Calculated properties

* CdSnN2 (P3m1): SevenNet-l3i5 (machine-learned potential) lowest zone-center optical phonon frequency (negative if imaginary) 67.08 1/cm
* trigonal SnSSe (No. 164), +1.5% biaxial strain in the (0001) plane, other dimensions held: PBE+D3(BJ) lowest zone-center optical phonon frequency (negative if imaginary) 26.73 1/cm
* Cd2ZnTe3 (Imm2), -3% biaxial strain in the (010) plane, other dimensions held: PET-MAD-S 1.6 (machine-learned potential) lowest zone-center optical phonon frequency (negative if imaginary) 33.40 1/cm
* Cd4CCl4 (I4/mmm): PET-OMAD-S (machine-learned potential) lowest zone-center optical phonon frequency (negative if imaginary) 44.43 1/cm
* cubic Mg2GeO4 (No. 227), -1% biaxial strain in the (110) plane: DFT-PBEsol lowest zone-center optical phonon frequency (negative if imaginary) 203.6 1/cm, average high-frequency dielectric constant 3.364, isotropically averaged refractive index n(λ → ∞) 1.834; vs lab value: unstrained Mg2GeO4 (Fd-3m): refractive index = 1.769 (powder, at 589 nm, grain immersion in white light)
* GeBiSbS4 (I-4m2): PET-OMat-S (machine-learned potential) lowest zone-center optical phonon frequency (negative if imaginary) -190.3 1/cm
* Al4PAs2Sb (P3m1): MACE-MPA-0+D3(BJ) (machine-learned potential) lowest zone-center optical phonon frequency (negative if imaginary) 52.92 1/cm
* cubic ScAl2 (No. 227), on the lattice of YAl2: DFT-PBE lowest zone-center optical phonon frequency (negative if imaginary) 136.1 1/cm
* Ge3Si5 (Cmm2), +1.6% uniaxial strain along [010], other dimensions held: MACE-MPA-0 (machine-learned potential) lowest zone-center optical phonon frequency (negative if imaginary) 107.1 1/cm
* 4H-SiC: DFT-PBEsol lowest zone-center optical phonon frequency (negative if imaginary) 188.8 1/cm, average high-frequency dielectric constant 7.154; vs lab value: electronic permittivity = 6.56 (4H, in the basal plane)
* WMoSe4, sheet, +2% biaxial strain in its plane: PET-MAD-S 1.6 (machine-learned potential) lowest zone-center optical phonon frequency (negative if imaginary) 98.68 1/cm
* Li2SbPO6 (R-3): PET-MAD-S 1.6 (machine-learned potential) lowest zone-center optical phonon frequency (negative if imaginary) 169.5 1/cm